Simulation summary

r²SCAN+U predicts that Ni6Fe10O21 (space group P-3) has a largest atomic moment of 3.94 μB, a magnetisation of 0.00 T and a lead of parallel spins over the best other order of -181 meV per magnetic atom.
r²SCAN+rVV10 gives orthorhombic Nb1 O4 Se1 (space group Pmm2, #25) a largest atomic moment of 0.13 μB, a magnetisation of 0.00 T and a lead of parallel spins over the best other order of -29 meV per magnetic atom.
r²SCAN gives rhombohedral Bi6 Ir1 O12 (space group R-3, #148) a largest atomic moment of 1.01 μB, a magnetisation of 0.00 T and a lead of parallel spins over the best other order of -83 meV per magnetic atom.
r²SCAN gives orthorhombic In1 Nb2 Sn1 V4 (space group Pmmn, #59) a largest atomic moment of 1.84 μB, a magnetisation of 0.00 T, a size of the spin polarisation at Fermi level of 0.00 % and a lead of parallel spins over the best other order of -149 meV per magnetic atom.
r²SCAN+U+rVV10 gives NiSb3O6 (space group P2/c) a largest atomic moment of 1.66 μB, a magnetisation of 0.00 T and a lead of parallel spins over the best other order of -22 meV per magnetic atom.
r²SCAN gives rhombohedral Al15 C12 Fe1 (space group R3m, #160) a largest atomic moment of 3.28 μB, a magnetisation of 0.00 T and a lead of parallel spins over the best other order of -70 meV per magnetic atom.
r²SCAN gives hexagonal Fe1 Mn3 Nb1 Ti1 (space group P6₃mc, #186) a largest atomic moment of 2.33 μB, a magnetisation of 0.00 T and a size of the spin polarisation at Fermi level of 0.00 %.
r²SCAN+rVV10 predicts that tetragonal Co3 Ni1 S4 (space group P-42m, #111) (remark: the magnetic order is undecided) has a largest atomic moment of 1.55 μB, a magnetisation of 0.00 T and a size of the spin polarisation at Fermi level of 0.00 %.
r²SCAN gives monoclinic V6 W1 Y1 (space group P2₁/m, #11) a largest atomic moment of 1.39 μB, a magnetisation of 0.00 T and a size of the spin polarisation at Fermi level of 0.00 %.
r²SCAN gives tetragonal As2 Ba1 Ti2 (space group I4/mmm, #139) (remark: the magnetic order is undecided) a largest atomic moment of 0.28 μB, a magnetisation of 0.00 T, a size of the spin polarisation at Fermi level of 0.00 % and a lead of parallel spins over the best other order of 0.0 meV per magnetic atom.
r²SCAN predicts that Ba2MnAlN3 (space group P-1) has a largest atomic moment of 3.56 μB and a magnetisation of 0.46 T.
r²SCAN gives orthorhombic La3 Si5 Y2 (space group Pnma, #62) (remark: the magnetic order is undecided) a largest atomic moment of 0.14 μB, a magnetisation of 0.05 T and a size of the spin polarisation at Fermi level of 11 %.
r²SCAN+rVV10 predicts that monoclinic As4 Co1 Fe1 Rh1 Sb1 (space group Cc, #9) has a largest atomic moment of 1.61 μB, a magnetisation of 0.00 T and a size of the spin polarisation at Fermi level of 0.00 %.
r²SCAN+U predicts that hexagonal Cu1 Fe1 O5 Rh2 (space group P-6m2, #187) (remark: the magnetic order is undecided) has a largest atomic moment of 3.73 μB and a magnetisation of 0.19 T.
r²SCAN+rVV10 predicts that monoclinic Co1 Ga2 Te6 V1 (space group Pc, #7) has a largest atomic moment of 2.19 μB, a magnetisation of 0.00 T, a size of the spin polarisation at Fermi level of 0.00 % and a lead of parallel spins over the best other order of -7 meV per magnetic atom.
r²SCAN predicts that monoclinic Cu5 Zr3 (space group P2₁, #4) (remark: the magnetic order is undecided) has a largest atomic moment of 0.06 μB and a magnetisation of 0.01 T.
r²SCAN+rVV10 gives KMnAs (space group P4/nmm) a largest atomic moment of 4.06 μB, a magnetisation of 0.00 T and a lead of parallel spins over the best other order of -386 meV per magnetic atom. Experimentally, KMnAs (P4/nmm) has an ordered moment of 4.03 μB (powder, for Mn, 14 K, neutron diffraction).
r²SCAN+U gives fluorite-type cobaltous fluoride a largest atomic moment of 2.71 μB, a magnetisation of 0.00 T and a lead of parallel spins over the best other order of -10 meV per magnetic atom. When CoF2 (rutile, P42/mnm) is measured, the ordered moment is 2.57 μB (powder, for Co, neutron diffraction).
r²SCAN predicts that Fe6CoPt (space group R-3m) has a largest atomic moment of 3.05 μB, a magnetisation of 2.29 T, a size of the spin polarisation at Fermi level of 31 % and a lead of parallel spins over the best other order of 103 meV per magnetic atom.
r²SCAN+U gives Sr3Co2RuO9 (space group C2) (remark: the magnetic order is undecided) a largest atomic moment of 2.81 μB, a magnetisation of 0.00 T, a size of the spin polarisation at Fermi level of 0.00 % and a lead of parallel spins over the best other order of -38 meV per magnetic atom.
r²SCAN predicts that SrFeZnGeAs (space group P4/nmm) has a largest atomic moment of 2.43 μB, a magnetisation of 0.00 T, a size of the spin polarisation at Fermi level of 0.00 % and a lead of parallel spins over the best other order of -100.3 meV per magnetic atom.
r²SCAN predicts that orthorhombic Cr1 Rh1 V4 (space group Pmma, #51) has a largest atomic moment of 2.53 μB, a magnetisation of 0.00 T and a size of the spin polarisation at Fermi level of 0.00 %.
r²SCAN+U predicts that orthorhombic Hf1 Ni2 O4 (space group Cmmm, #65) has a largest atomic moment of 1.68 μB, a magnetisation of 0.00 T and a lead of parallel spins over the best other order of -91 meV per magnetic atom.
r²SCAN+rVV10 gives rhombohedral Co2 Mo1 Nb1 S6 (space group R-3m, #166) a largest atomic moment of 2.05 μB, a magnetisation of 0.03 T, a size of the spin polarisation at Fermi level of 55 % and a lead of parallel spins over the best other order of -62 meV per magnetic atom.
r²SCAN+rVV10 predicts that NiMo3Te3 (space group C2/m) has a largest atomic moment of 0.79 μB, a magnetisation of 0.00 T, a size of the spin polarisation at Fermi level of 0.00 % and a lead of parallel spins over the best other order of -20.1 meV per magnetic atom.
r²SCAN+U gives orthorhombic Mo1 O5 V2 (space group Cmcm, #63) a largest atomic moment of 1.46 μB, a magnetisation of 0.73 T and a lead of parallel spins over the best other order of 7.3 meV per magnetic atom.
r²SCAN predicts that monoclinic K2 Se8 Ti5 (space group P2/m, #10) (remark: the magnetic order is undecided) has a largest atomic moment of 0.89 μB, a magnetisation of 0.14 T, a size of the spin polarisation at Fermi level of 71 % and a lead of parallel spins over the best other order of 0.0 meV per magnetic atom.
r²SCAN gives orthorhombic Mg3 O5 Ru1 (space group Pmma, #51) (remark: the magnetic order is undecided) a largest atomic moment of 1.16 μB and a magnetisation of 0.00 T.
r²SCAN+U predicts that tetragonal lithium manganese(III,IV) oxide (space group P-4m2, #115) (remark: the magnetic order is undecided) has a largest atomic moment of 3.29 μB, a magnetisation of 0.49 T and a lead of parallel spins over the best other order of -14 meV per magnetic atom.
r²SCAN+U predicts that TiIrF5 (space group P4/mmm) has a largest atomic moment of 0.47 μB, a magnetisation of 0.00 T, a size of the spin polarisation at Fermi level of 0.00 % and a lead of parallel spins over the best other order of -5 meV per magnetic atom.
r²SCAN gives tetragonal Hf10 Mn1 Sb5 (space group I422, #97) a largest atomic moment of 3.35 μB, a magnetisation of 0.00 T, a size of the spin polarisation at Fermi level of 0.00 % and a lead of parallel spins over the best other order of -40 meV per magnetic atom.
r²SCAN predicts that monoclinic Li1 O15 V6 (space group Cm, #8) (remark: the magnetic order is undecided) has a largest atomic moment of 0.24 μB, a magnetisation of 0.05 T, a size of the spin polarisation at Fermi level of 100 % and a lead of parallel spins over the best other order of -0.5 meV per magnetic atom.